{"compound": "Zr₂CaBaO₆", "space_group": "#65", "method": "WC", "hole effective mass (harmonic mean over directions) [mₑ]": 1.253}
{"compound": "NiCo₃GeSi₃", "space_group": "#146", "system": "(0001)-plane biaxial strain: +1%", "method": "DFT (PBE)", "DOS within ~0.2 eV of EF [states/eV per atom]": 0.396}
{"compound": "PbSiGe6", "space_group": "Amm2", "system": "+1.6% uniaxial strain along [010], other dimensions held", "method": "PET-OMat-S (machine-learned potential)", "ΔE vs. the undeformed cell [meV per atom]": 2.052, "σ_uniaxial (tensile > 0) [GPa]": 1.548}
{"compound": "CoRuSi₄", "space_group": "#166", "system": "at 5 GPa", "method": "SCAN", "DOS within ~0.2 eV of EF [states/eV per atom]": 0.320}
{"compound": "VHfSi₂", "space_group": "#47", "method": "DFT (PBEsol)", "remark": "doubtful: it includes the strain energy of another functional's geometry", "formation enthalpy [eV atom⁻¹]": -0.37}
{"compound": "Au₅Sr", "space_group": "#191", "method": "r2SCAN meta-GGA", "DOS within ~0.2 eV of EF [states/eV per atom]": 0.328}
{"compound": "rock-salt MgSe", "space_group": "#225", "system": "(111)-plane biaxial strain: +2.4%", "method": "DFT (PBEsol)", "mean atomic volume [Å^3/atom]": 20.9}
{"compound": "ZrRuPb₂O₆", "space_group": "#87", "system": "at the lattice parameters of Pb₂RuTiO₆", "method": "DFT (PBEsol)", "mean NN distance [Å]": 2.061, "⟨d⟩ from the Zr site to its 6 NNs [Å]": 2.033}
{"compound": "Ni₄Ca₃Ge₄", "space_group": "#217", "method": "DFT (PBE)", "lattice parameter a [Å]": 7.346}
{"compound": "4H-ZnS", "space_group": "P63mc", "system": "+0.8% biaxial strain in the (0001) plane", "method": "HSE03", "theoretical lowest direct band-gap energy E_dir [eV]": 3.231, "lab value": "unstrained ZnS (4H, P63mc): band gap = 3.85 eV"}
{"compound": "Co3PtSiGe", "space_group": "Pm", "method": "DFT (PBE)", "mean atomic volume [Å^3/atom]": 12.3}
{"compound": "β-CuSe", "system": "+1.5% [001] uniaxial strain", "method": "r2SCAN meta-GGA", "lattice parameter a [Å]": 3.923, "unit-cell edge length b [Å]": 6.991, "c-axis length [Å]": 17.40, "mass density [g/cm³]": 5.950, "mean NN distance [Å]": 2.358, "minimum first-shell coordination distance d_min of Cu [Å]": 2.281, "lab value": "unstrained CuSe (klockmannite, P63/mmc): density = 5.99 g/cm³ (natural mineral)"}
{"compound": "Ta2O5", "space_group": "Cm", "method": "MACE-MPA-0 (machine-learned potential)", "formation enthalpy [eV atom⁻¹]": -2.97, "lab value": "Ta2O5 (β, orthorhombic): formation enthalpy = -2047.3 kJ/mol"}
{"compound": "InS", "space_group": "#160", "method": "r2SCAN+D3(BJ)", "mean atomic volume [Å^3/atom]": 26.4, "lab value": "InS (Pnnm): volume = 23.29 Å³/atom (diffraction)"}
{"compound": "alpha-Zn₃P₂", "method": "DFT (PBE)", "hole effective mass (harmonic mean over directions) [mₑ]": 0.194}
{"compound": "Ga₂CS", "space_group": "#160", "system": "-1% [0001] uniaxial strain", "method": "DFT (PBE)", "remark": "doubtful", "average ε∞": 8.273, "polarization-averaged long-wavelength refractive index": 2.876}